First-principles data

At the r2SCAN+U level, β-triuranium octoxide shows a volume of 15.4 Å³/atom. Experiment gives U3O8 (Cmcm) a volume of 15.27 Å³/atom (diffraction).
At the DFT (r2SCAN) level, Ga<sub>4</sub>IrRh<sub>3</sub>Ca<sub>2</sub> (#115) (remark: metallic, and in good metals electrons carry most of the heat) shows a bulk over shear modulus of 3.62, a longitudinal sound speed of 4.53 km/s, a transverse sound speed of 2.04 km/s, a mean sound speed of 2.30 km/s, a Debye temperature of 260 K and a minimum lattice thermal conductivity of 0.69 W/(m K).
According to DFT (r2SCAN), CuAlSiSe4 (I-4) has a bulk over shear modulus of 1.72, a longitudinal sound speed of 4.28 km/s, a transverse sound speed of 2.45 km/s, a mean sound speed of 2.72 km/s, a Debye temperature of 284 K and a minimum lattice thermal conductivity of 0.63 W/(m K).
At the r2SCAN+rVV10 level, ZnSr<sub>3</sub>As<sub>3</sub> (#64) shows a states at the Fermi level of 0.64 per eV per atom.